Computed values

La4Ni3O8 [I4/mmm] by PBE (remark: doubtful) → magnetization M 0.1 μB/atom
Ag2Ga2Se3Te [P3m1] by PBE+D3(BJ) → D(E) averaged from about 0.2 eV below to about 0.2 eV above E_F 0.349 states/eV per atom
tetragonal BaCrSb2 [I4/mmm] by SevenNet-0 (machine-learned potential) → formation energy -0.5 eV/atom
rhombohedral CdO6Sn2Zn [R3] by LDA → theoretical lowest direct bandgap 1.186 eV
Mo2N [I41/amd], +1% biaxial strain in the (110) plane by PBE → cell length a 4.257 Å, unit-cell edge length c 8.096 Å, calculated density 9.324 g/cc, mean nearest-neighbor separation 2.103 Å, d_min(Mo–first shell) 2.103 Å, distance from molybdenum to the furthest atom in its first coordination sphere 2.130 Å [experiment: unstrained Mo2N (tetragonal, I41/amd): a = 4.2, c = 8.01 Å; unstrained Mo2N (β, tetragonal, I41/amd): density 9.3 g/cm³]
tetragonal BHfIr6Zr [P4mm] by SevenNet-0 (machine-learned potential) → lowest zone-centre optic mode frequency (negative when imaginary) 53.85 cm⁻¹
tetragonal CCr2Fe2 [P4/mmm], +1% uniaxial strain along [001] by PBE (remark: doubtful) → average lateral strain -0.137 %
orthorhombic Cd2S2SeZn [Imm2] by vdW-DF-cx → formation energy -0.7 eV/atom
Co3O4 [Fd-3m] by r²SCAN (remark: doubtful: it includes the strain energy of another functional's geometry) → formation energy -1.3 eV/atom [experiment: formation enthalpy -892 kJ/mol, or -1.32 eV/atom (298 K, thermochemical tables)]
trigonal ordered PbS0.5Se0.5 [P3m1] by TASK → theoretical E_g 2.2 eV [experiment: PbS0.5Se0.5 (alloy, Fm-3m): band gap 0.33 eV (300 K)]
half-Heusler PdSnTi by PBEsol (remark: without LO-TO splitting) → top zone-centre optical mode 221 cm⁻¹
In2NAs [P3m1], +1.5% biaxial strain in the (0001) plane by PET-OMat-S (machine-learned potential) → strain energy 3.107 meV atom⁻¹, mean in-plane stress (negative in compression) 1.486 GPa